Task: estimate the WC result for calcium indium selenide (CaIn2Se4) in Fd-3m.
Answer: calculated smallest direct gap 0.854 eV

Experimentally, Mg0.5Zn0.5O (alloy, P63mc) has a band gap of 4.5 eV (film).
Task: estimate the r²SCAN result for ordered Mg0.5Zn0.5O in P-6m2 (external pressure of 4 GPa).
Answer: calculated smallest direct gap 2.627 eV

Task: estimate the HSE result for TlInCl2F4 in C2/m.
Answer: calculated smallest direct gap 2.629 eV

As measured, ZnS (sphalerite, F-43m) has a band gap of 3.6 eV.
Task: estimate the RS-DDH result for zinc sulfide (ZnS) in P3m1.
Answer: calculated smallest direct gap 3.518 eV

Task: estimate the DD-r2SCANH result for InAl5As3P3 in P3m1 (-3% biaxial strain in the (0001) plane).
Answer: calculated smallest direct gap 2.166 eV

Q: What does r²SCAN give for MgGa2SiN4 in I-42m?
A: The calculated smallest direct gap is 3.534 eV.

Q: What does GGA-PBEsol give for Al6PAs2Sb3 in P3m1 (+1.5% biaxial strain in the (0001) plane, other dimensions held)?
A: The calculated smallest direct gap is 0.208 eV.

Q: What does GW (G₀W₀@r2SCAN) give for lithium tin bromide (LiSn2Br5) in P-1 (with the lattice vectors of LiSn2Cl5)?
A: The calculated smallest direct gap is 3.062 eV.

Q: What does PBE0 give for MgAg2SnTe4 in I-4 (-1.2% uniaxial strain along [100])?
A: The calculated smallest direct gap is 1.735 eV.

Q: What does r²SCAN give for GeSi2 in I-4m2?
A: The calculated smallest direct gap is 0.798 eV.

Experiment gives BN (hexagonal (layered), P63/mmc) a smallest direct gap of 6.42 eV (film, 300 K, photocurrent excitation spectroscopy).
Q: What does evGW0@r2SCAN give for BN in Fmm2 (under +3% shear between [100] and [010])?
A: The calculated smallest direct gap is 6.658 eV.

Q: What does optB88-vdW give for rubidium sodium tantalum selenide (RbNa2TaSe4) in I-42m (external pressure of 8 GPa)?
A: The calculated smallest direct gap is 1.745 eV.

Q: What does evGW0@r2SCAN give for CdZn3Se3Te in R3m?
A: The calculated smallest direct gap is 1.830 eV.

Task: estimate the DSH result for CaTiN2 in P4/nmm (on the lattice of CaHfN2).
Answer: calculated smallest direct gap 2.647 eV

Task: estimate the HSE result for CdMg4SSe4 in Imm2.
Answer: calculated smallest direct gap 3.089 eV

In the lab, PbI2 (P-3m1) shows a band gap of 2.52 eV (bulk crystal).
Task: estimate the GW (G₀W₀@PBEsol) result for 6H-PbI2 in P3m1.
Answer: calculated smallest direct gap 3.096 eV

Task: estimate the HSE result for Si2N2O in Cmc2_1.
Answer: calculated smallest direct gap 6.607 eV

Q: What does DD-RSH-CAM give for Y2In2Se5S in Cm?
A: The calculated smallest direct gap is 1.511 eV.

Q: What does QSGW give for ordered Sn0.5Si0.5O2 in Cmmm (-3% biaxial strain parallel to (001))?
A: The calculated smallest direct gap is 6.210 eV.

Task: estimate the DD-r2SCANH result for dehydroxylated pyrophyllite (Al2Si4O11) in P-1 (-1.5% [010] uniaxial strain).
Answer: calculated smallest direct gap 8.789 eV

Q: What does HSE give for silver titanium chloride (Ag2TiCl6) in R-3 (with the lattice vectors of Ag2ZrCl6)?
A: The calculated smallest direct gap is 2.782 eV.

Task: estimate the r2SCAN+rVV10 result for lanthanum yttrium oxide (LaYO4) in P1 (+1.5% biaxial strain parallel to (010)).
Answer: calculated smallest direct gap 3.205 eV

Task: estimate the HSE result for magnesium lead tin sulfide (Mg2Pb2SnS5) in R3m (external pressure of 3 GPa).
Answer: calculated smallest direct gap 1.136 eV

Task: estimate the TASK result for LaAuO2 in R-3m (+1.5% biaxial strain in the (0001) plane, other dimensions held).
Answer: calculated smallest direct gap 3.811 eV

Q: What does r2SCANh give for intermetallic CsRb2Na3Bi2 in R-3m?
A: The calculated smallest direct gap is 0.818 eV.

Task: estimate the r2SCAN+SOC result for Al4InNPAs3 in Cm.
Answer: calculated smallest direct gap 1.105 eV

Task: estimate the HSE result for GeSc4STe6 in P-3m1.
Answer: calculated smallest direct gap 1.326 eV

Q: What does HSE give for In2Al2P3Sb in Pmm2?
A: The calculated smallest direct gap is 1.087 eV.

Task: estimate the GLLB-SC result for Zn2Cd3SSe4 in Imm2.
Answer: calculated smallest direct gap 1.777 eV

Task: estimate the GGA-PBEsol result for sodium silver antimonide (Na3Ag3Sb2) in R-3m (uniaxial [0001] strain of +2%, laterally clamped).
Answer: calculated smallest direct gap 0.480 eV

Task: estimate the HSE result for magnesium silver titanium selenide (MgAg2TiSe4) in I-4 (under +2.25% shear between [110] and [001]).
Answer: calculated smallest direct gap 2.382 eV

Q: What does r2SCAN+D3(BJ) give for chalcopyrite ZnSiN2?
A: The calculated smallest direct gap is 3.935 eV.